Computed values

hexagonal Cr<sub>2</sub>AlN in P6<sub>3</sub>/mmc
functional: DFT-PBEsol
cell volume per atom: 11 Å^3/atom

monoclinic CoAuInSb in Pm, Pm-type order, 50% pairs of dissimilar atoms
functional: DFT-r2SCAN
cell volume per atom: 20 Å^3/atom

monoclinic Ca<sub>2</sub>MnSbO<sub>6</sub> in C2/m
functional: r2SCAN+rVV10
remark: not the ground state
cell volume per atom: 12 Å^3/atom

tetragonal Hf<sub>8</sub>Zn in I4/mmm, at 1 GPa
functional: PET-MAD-S 1.6 (machine-learned potential)
cell volume per atom: 21 Å^3/atom

CH4N2O in P4/nmm
functional: r2SCAN+D3(BJ)
cell volume per atom: 9 Å^3/atom

monoclinic Sn<sub>3</sub>Cd<sub>3</sub>Se<sub>2</sub>Te<sub>4</sub> in Cm
functional: rev-vdW-DF2
cell volume per atom: 29 Å^3/atom

cubic Ca<sub>8</sub>Co in Fm-3m, +1.5% uniaxial deformation along [110]
functional: DFT-HSE06
cell volume per atom: 39 Å^3/atom

trigonal In<sub>6</sub>TeSe<sub>2</sub>S<sub>3</sub> in P3m1
functional: DFT (LDA)
cell volume per atom: 27 Å^3/atom

Ga2Al2As3Sb in P3m1
functional: PET-OMat-S (machine-learned potential)
cell volume per atom: 25 Å^3/atom

cubic Co<sub>11</sub>Si<sub>5</sub> in Pm-3m
functional: HISS
cell volume per atom: 10 Å^3/atom

MgSn3O4 in I4mm
functional: r2SCAN+D3(BJ)
cell volume per atom: 17 Å^3/atom

NaCrSe2 in P-3m1, at 3 GPa
functional: DFT-r2SCAN
cell volume per atom: 20 Å^3/atom
experiment: NaCrSe2 (R-3m) at ambient pressure: volume = 20.34 Å³/atom (4 K, diffraction)

orthorhombic ordered PbSe<sub>0.5</sub>S<sub>1.5</sub> in Pma2
functional: DFT-PBEsol
cell volume per atom: 24 Å^3/atom

Mo5CoPd3Pt in Pmm2
functional: DFT-r2SCAN
cell volume per atom: 15 Å^3/atom

trigonal PbCd<sub>2</sub>SeTe<sub>2</sub> in P3m1, at 2 GPa
functional: DFT-PBEsol
cell volume per atom: 34 Å^3/atom

rhombohedral ordered Sc<sub>2</sub>Cd<sub>0.5</sub>Zn<sub>0.5</sub>Cu in R-3m
functional: r2SCAN+D3(BJ)-ATM
cell volume per atom: 18 Å^3/atom